ordered Mg$_{0.5}$Zn$_{0.5}$O (11-20) in P3m1, 6.6 Å thin film; GGA-PBE; IP 5.8 eV
InGaAlAs$_{3}$ (010) in Imm2, 4.2 Å thin film; GGA-PBEsol; IP 5.3 eV
germanium telluride, neutral tellurium monovacancy ($\mathrm{V_{Te}}$) in a sheet, 36-atom host supercell; HSE; IP 4.2 eV
calcium iodide (001) in Pnnm, 4.5 Å thin film; GGA-PBEsol; IP 6.8 eV
Te$_{8}$S (100) in C2, 3.7 Å thin film; HSE06@PBE; IP 5.3 eV
antimony telluride in Pnma, nanosheet, thickness 1 layer; HSE06@PBE; IP 5.0 eV
orthorhombic tridymite (silica) in C222$_{1}$, (110) surface plane, 4.4 Å thin film; GGA-PBE; IP 8.3 eV; vs experiment: SiO2 (amorphous): ionisation energy = 9.4 eV
Ga3AlAs2P2 in Cm, (010) surface, 3.9 Å film; r²SCAN; IP 5.8 eV
In$_{2}$AlP$_{3}$ (11-20) in P3m1, 4.1 Å thin film; GGA-PBE; IP 5.6 eV
CoAlO$_{3}$ (11-20) in R-3, 4.8 Å thin film; GGA-PBEsol; IP 6.0 eV
anti-PbCl2-type cesium selenide (001), 10.7 Å thin film; HSE06@PBE; IP 3.4 eV
ordered ZnSe$_{0.5}$Te$_{0.5}$ (11-20) in P3m1, 6.3 Å thin film; PBE+D3(BJ); IP 5.6 eV
KF in Fm-3m, (001) surface, 10.6 Å film; WC; IP 6.0 eV; vs experiment: KF (Fm-3m): ionisation energy = 10.44 eV (photoelectric threshold)
ordered Cd$_{0.5}$Hg$_{0.5}$S$_{0.5}$Te$_{0.5}$ (11-20) in R3m, 6.6 Å thin film; GGA-PBEsol; IP 5.4 eV
ordered Hf$_{0.5}$Zr$_{0.5}$O$_{2}$ (100) in Pmmn, 7.1 Å thin film; GGA-PBEsol; IP 5.8 eV
indium monosulfide in P6$_{3}$/mmc, nanosheet, thickness 1 layer; PBE+D3(BJ)+SOC; IP 6.4 eV
lonsdaleite (carbon), (0001) surface plane, 12.5 Å slab, dangling bonds saturated with H; HSE06@PBE; IP 3.7 eV
ordered Sn$_{0.5}$Ge$_{0.5}$O$_{2}$ (100) in I-4m2, 7.8 Å thin film; r²SCAN; IP 7.0 eV
Cd$_{3}$Se$_{2}$S (010) in Cmc2$_{1}$, 3.7 Å thin film; GGA-PBEsol; IP 5.7 eV
ordered In$_{0.5}$Ga$_{0.5}$N (11-20) in P3m1, 6.6 Å thin film; GGA-PBEsol; IP 5.4 eV
ordered Cd$_{0.25}$Zn$_{0.75}$O (010) in Cm, 6.6 Å thin film; GGA-PBEsol; IP 6.0 eV
P2Te3 in Pnma, (010) surface, 5.8 Å film; HSE; IP 5.1 eV
BeCd$_{2}$SSe$_{2}$ (010) in Imm2, 12.3 Å thin film; GGA-PBEsol; IP 5.5 eV
Sb2Se3 in Pnma, sheet, 2 layers; HSE06@PBE; IP 5.2 eV; vs experiment: Sb2Se3 (orthorhombic, Pbnm setting, Pnma): ionisation energy = 5.13 eV ((100) face, XPS valence band edge and secondary electron cut-off)
hexagonal lanthanum chloride (0001), 6.6 Å thin film; HSE06@PBE; IP 7.8 eV
Al3NPAs in P3m1, (11-20) surface, 3.7 Å film; WC; IP 5.6 eV
MgCdZnO$_{3}$ (11-20) in P3m1, 6.3 Å thin film; LDA; IP 5.5 eV
1T-hafnium diselenide, nanosheet, thickness 1 layer; LDA; IP 5.7 eV
InGaBP$_{3}$ (11-20) in P3m1, 7.5 Å thin film; HSEsol; IP 5.5 eV
GaAlO3 in R3c, (11-20) surface, 9.8 Å film; GGA-PBE; IP 7.2 eV
cesium zirconium iodide (111) in Fm-3m, 20.0 Å thin film; TPSS; IP 5.7 eV
In$_{3}$P$_{2}$As (11-20) in P3m1, 6.4 Å thin film; GGA-PBE; IP 5.1 eV